First-principles data

## tetragonal In2GaP2As (No. 119)
PBE+D3 results
volume: 25.1 Å3/atom

## hexagonal close-packed rhenium, at 7.5 GPa
EAM (force field) results
volume: 14.4 Å3/atom
experiment: Re (P63/mmc) at ambient pressure: volume = 14.71 Å³/atom (diffraction)

## SnGeSSe (R3m), -1.5% biaxial strain in the (0001) plane
optB88-vdW results
volume: 24.3 Å3/atom

## cubic cadmium selenide (No. 216)
vdW-DF-cx results
volume: 28.6 Å3/atom
experiment: CdSe (P63mc): volume = 28.05 Å³/atom (diffraction)